DFT results

Q: What does WC give for ordered NiGe0.5Si0.5 in #26 (-1.5% biaxial strain in the (001) plane)?
A: The volume is 12.5 Å³/atom.

Q: What does GW (G0W0 from PBE) give for wurtzite ZnSe in P63mc?
A: The theoretical band gap is 2.34 eV.
Measurements on it find a band gap of 2.87 eV (single crystal, 15 K, optical transmission).

Q: What does r²SCAN+rVV10 give for an isolated sheet of HfVS4?
A: The work function is 6.23 eV.

Q: What does DFT (PBE) give for wurtzite aluminium nitride in #186 (at 3 GPa) (remark: without LO-TO splitting)?
A: The top optical phonon is 717 cm-1.
In the lab, AlN (F-43m) shows a highest zone-centre phonon of 646 cm⁻¹ (film, infrared spectroscopic ellipsometry).

Q: What does DFT (PBE) give for RuCoPtSi6 in Imm2 (+0.5% biaxial strain in the (100) plane)?
A: The lattice constant a is 3.852 Å, the lattice constant b is 5.955 Å, the lattice constant c is 11.58 Å, the density is 6.549 g/cm³, the mean distance to the nearest neighbour is 2.363 Å and the shortest distance from Ru to its first shell of neighbours is 2.446 Å.

Q: What does rev-vdW-DF2 give for monoclinic MnSb2S4 in #12 (+0.75% biaxial strain in the (001) plane)?
A: The volume is 22.8 Å³/atom.
Experiment gives unstrained MnSb2S4 (Pnma) a volume of 22.45 Å³/atom (diffraction).

Q: What does DFT (PBEsol) give for an isolated sheet of VGe2As (-1% biaxial strain in its plane)?
A: The density of states within about 0.2 eV of the Fermi level is 0.388 states/eV per atom, the energy relative to the unstrained cell is 1.227 meV/atom and the mean in-plane stress, positive in tension is -0.604 N/m.

Task: estimate the DFT (LDA) result for MnFe2Al in #139 (+1.5% biaxial strain in the (100) plane, other dimensions held).
Answer: net moment 0.00 μB/atom
When unstrained MnFe2Al (Fm-3m) is measured, the saturation moment per atom is 0.3425 μB (2 K, spontaneous magnetization).

Q: What does PBE+U give for BaSrNiF6 in #41?
A: The volume is 16.8 Å³/atom.

Task: estimate the DFT (PBE) result for Ge2N2O in Cmc21.
Answer: volume 14.4 Å³/atom
When it is measured, the volume is 13.68 Å³/atom (diffraction).

Q: What does DFT (PBEsol) give for Sn4GeS3Te2 in Cm?
A: The volume is 25.6 Å³/atom.

Task: estimate the DFT (r2SCAN) result for HfMo2TiO8 in #10 (+1% uniaxial strain along [001]).
Answer: lattice constant a 4.649 Å, lattice constant b 3.140 Å, lattice constant c 9.448 Å, density 6.576 g/cm³, mean distance to the nearest neighbour 2.004 Å and shortest distance from O to its first shell of neighbours 1.977 Å

Q: What does DFT (PBEsol) give for an isolated sheet of VSn2S6?
A: The net moment is 0.11 μB/atom.

Q: What does DFT (PBE) give for α-quartz silicon dioxide in #154 (-1.5% biaxial strain in the (0001) plane)?
A: The static permittivity is 4.6.
When unstrained SiO2 (quartz, P3121) is measured, the static permittivity is 4.6 (at 1 kHz).

Q: What does SevenNet-0 (machine-learned potential) give for NaCl-type holmium monobismuthide (+4.5% shear strain between [110] and [001])?
A: The energy relative to the unstrained cell is 1.661 meV/atom and the shear stress is 0.406 GPa.

Q: What does PET-OMat-S+D3(BJ) (machine-learned potential) give for zinc-blende aluminium arsenide in #216 (+0.75% biaxial strain in the (001) plane)?
A: The volume is 22.9 Å³/atom.
Experimentally, unstrained AlAs (F-43m) has a volume of 22.67 Å³/atom (diffraction).